Computed values

Cs2ZrSe3 (Cmcm), metal: Li
functional: r²SCAN+rVV10
onset voltage of reduction relative to lithium: 0.89 V
first-step Li uptake capacity: 90 mAh/g

Zr2MnFe3 (P63/mmc)
functional: r²SCAN
ρ_calc: 7.35 g cm⁻³
energy above the lowest-energy combination of other phases: 23 meV/atom
atomisation energy per atom: 4.94 eV atom⁻¹
total DOS at the Fermi energy: 0.38 per eV per atom

ZrP2Se6 (R3)
functional: r²SCAN+rVV10
ρ_calc: 4.26 g cm⁻³
energy above the lowest-energy combination of other phases: -2 meV/atom
atomisation energy per atom: 3.85 eV atom⁻¹

rhombohedral Sb2Te3 (R-3m)
functional: r²SCAN+rVV10
shear modulus μ: 20 GPa
modulus of elasticity: 50 GPa
expt.: shear modulus = 18 GPa (polycrystal, 300 K, resonant ultrasound), Young's modulus = 45 GPa (polycrystal, 300 K, resonant ultrasound)

C4H2O2SCl2 (C2/c)
functional: HSE06
calculated smallest direct band-gap energy E_g,dir: 3.25 eV

yttrium disulfide (P21/c)
functional: r²SCAN
bulk modulus B_0: 85 GPa

AlCuY(11-20) surface (P-62m)
functional: r²SCAN
surface energy σ: 1.46 J/m^2

Cr3AlMg2S8 (R-3m)
functional: HSE06
calculated smallest direct band-gap energy E_g,dir: 3.14 eV

TiSe5 (Cmcm)
functional: r²SCAN
formation enthalpy: -0.64 eV atom⁻¹

MoCs2F6 (P-3m1)
functional: r²SCAN+U
calculated smallest direct band-gap energy E_g,dir: 1.94 eV

TiFeBiSrO6 (Pc)
functional: r²SCAN+U
calculated smallest direct band-gap energy E_g,dir: 2.74 eV
calculated electronic band gap E_g with SOC included: 2.69 eV

Ca2TaMoO6 (P21/m)
functional: r²SCAN+U
maximum on-site magnetic moment: 1.62 Bohr magnetons
magnetization: 0.00 T
FM stabilisation energy against the most favourable competing order: -53 meV per magnetic atom

MoWV2 (Fm-3m)
functional: r²SCAN
shear modulus μ: 63 GPa
modulus of elasticity: 175 GPa

Cu2Y3(041) surface (Cmmm)
functional: r²SCAN
WF: 3.23 eV

MgAg6F12 (R-3)
functional: r²SCAN
V/N: 14.1 Å³ per atom

MoNaO3F (P21/m)
functional: HSE06
calculated smallest direct band-gap energy E_g,dir: 4.82 eV

Ru7Mo (P-6m2)
functional: r²SCAN
shear modulus μ: 196 GPa
modulus of elasticity: 490 GPa

Hg4Ag (Im-3m)
functional: r²SCAN
formation enthalpy: 0.07 eV atom⁻¹

Al4Fe5 (I4/mmm)
functional: r²SCAN
maximum on-site magnetic moment: 2.82 Bohr magnetons
magnetization: 1.25 T
magnitude of the spin polarization at the Fermi level: 40 %
FM stabilisation energy against the most favourable competing order: 119 meV per magnetic atom

V3CP (Cmcm)
functional: r²SCAN
shear modulus μ: 127 GPa
modulus of elasticity: 323 GPa

ZnEuSi(10-13) surface (P63/mmc)
functional: r²SCAN
WF: 3.23 eV

Fe3MnTi2 (P63/mmc)
functional: r²SCAN
formation enthalpy: -0.18 eV atom⁻¹

zincblende magnesium telluride
functional: the RPA on a second structure type (on r²SCAN's orbitals)
relative energy of the rocksalt phase in the random-phase approximation: 49 meV/atom

Al3Si2P3 (R3m)
functional: HSE06
calculated band gap: 1.33 eV

Ni3Gd (R-3m)
functional: r²SCAN
shear modulus μ: 59 GPa
modulus of elasticity: 154 GPa

NaReO4 (I41/a), (101) surface
functional: r²SCAN
IP: 7.44 eV

V3LiO6 (P1)
functional: r²SCAN+U+rVV10
maximum on-site magnetic moment: 1.42 Bohr magnetons
magnetization: 0.00 T
FM stabilisation energy against the most favourable competing order: -1 meV per magnetic atom

TiV7 (R-3m)
functional: PBEsol
formation enthalpy: 0.04 eV atom⁻¹

TaNiPt2 (Pmmn)
functional: r²SCAN
V/N: 14.5 Å³ per atom

Au3BaSb (Cmcm)
functional: r²SCAN
shear modulus μ: 16 GPa
modulus of elasticity: 46 GPa

CeCsS2 (R-3m)
functional: r²SCAN+rVV10
shear modulus μ: 23 GPa
modulus of elasticity: 59 GPa

Ga7Fe9O24 (P1)
functional: r²SCAN
V/N: 10.4 Å³ per atom